DFT results

At the HSE06@PBE level, a (001)-oriented surface of clinopyroxene MgGeO3 in C2/c, monoclinic (10.2 Å slab) shows an ionisation energy of 7.7 eV.
According to HSE06, the (110) surface of zinc-blende CdTe in F-43m (13.9 Å film) has an ionisation energy of 5.7 eV. As measured, it has an ionisation energy of 5.78 eV ((110) face).
At the PBEsol level, a neutral Al-site vacancy (4-fold site) in Al3S4 in Fd-3m, cubic (supercell of 56 atoms, under aluminum-rich conditions) (remark: doubtful) shows an energy of formation of -2.3 eV.
At the PBE level, a (110)-oriented surface of LiTiO2 in P4/mmm, tetragonal (10.5 Å slab) shows a theoretical bandgap energy of 0.0 eV.
At the LAK level, a (110) film of HgSe (~9 Å thick) shows a conduction band minimum below the vacuum level of 4.6 eV.
At the PBE level, a (100)-oriented surface of PbCaH4 in Pmn21, orthorhombic (7.2 Å slab) (remark: doubtful: it includes the strain energy of another functional's geometry) shows a surface energy of 0.2 J/m2.
According to optB86b-vdW, a (001) film of AgCu (~9 Å thick, outermost Ag replaced by Ni) has a work function of 4.9 eV.
According to SevenNet-0 (machine-learned potential), a (100)-oriented surface of cristobalite SiO2 in P41212, tetragonal (7.5 Å slab) has a surface energy of 0.5 J/m2. When SiO2 (amorphous) is measured, the mean surface energy is 0.259 J/m² (296 K, heat of solution).
At the PBE level, a (11-20)-oriented surface of InN (7.1 Å slab) (remark: doubtful: it includes the strain energy of another functional's geometry) shows a surface energy of 1.3 J/m2.
According to rev-vdW-DF2, a (11-20)-oriented surface of WSiC2 in R3m, rhombohedral (6.2 Å slab) has an ionisation energy of 4.8 eV.
According to r2SCAN, a neutral N-site vacancy (next to 6 Mo) in VMo3N4 in P-3m1, trigonal (supercell of 32 atoms) has an average outward relaxation of the first-neighbor shell around the defect of -0.013 Å and a maximum change in position of a host atom of 0.064 Å.
At the PW91 level, a (10-10)-oriented surface of AuFeTe2 in P-3m1, trigonal (3.6 Å slab) (remark: doubtful) shows a theoretical bandgap energy of 0.0 eV.
According to PBE, a (10-10)-oriented surface of In2AlP3 in P-3m1, trigonal (9.9 Å slab) has a density of states N(E) averaged over approximately E_F ± 0.2 eV of 0.263 states/eV per atom.
According to r2SCAN, Zr2NbCN2 in Imm2 has a formation energy of -1.5 eV/atom.
According to PET-OMat-S (machine-learned potential), a neutral Te-site vacancy (site 1 of 3) in ordered GeS0.4Te0.6 in Cm, monoclinic (30-atom cell, chemical potentials of the pure elements) has an energy of formation of 2.0 eV.
At the MACE-MPA-0 (machine-learned potential) level, TiGeCSi in P3m1, trigonal (remark: doubtful: it relaxed to a cell whose proportions differ from the given one's by over 8%) shows a B_0 of 106 GPa.